compound & space group & method & remark & cell volume per atom [Å3/atom] & experimental value \\
\hline
epsilon-Bi2O3 & Pccn & GGA-PBEsol & - & 17.5 & volume = 17.62 Å³/atom (293 K, diffraction) \\
tetragonal TaSiP & P4/nmm & LDA & - & 14.6 & - \\
trigonal MgZn$_2$Te$_3$ & P$\bar{3}$m1 & GGA-PBEsol & - & 23.7 & - \\
monoclinic ScMnH$_5$ & C2/c & HSE & doubtful & 7.1 & - \\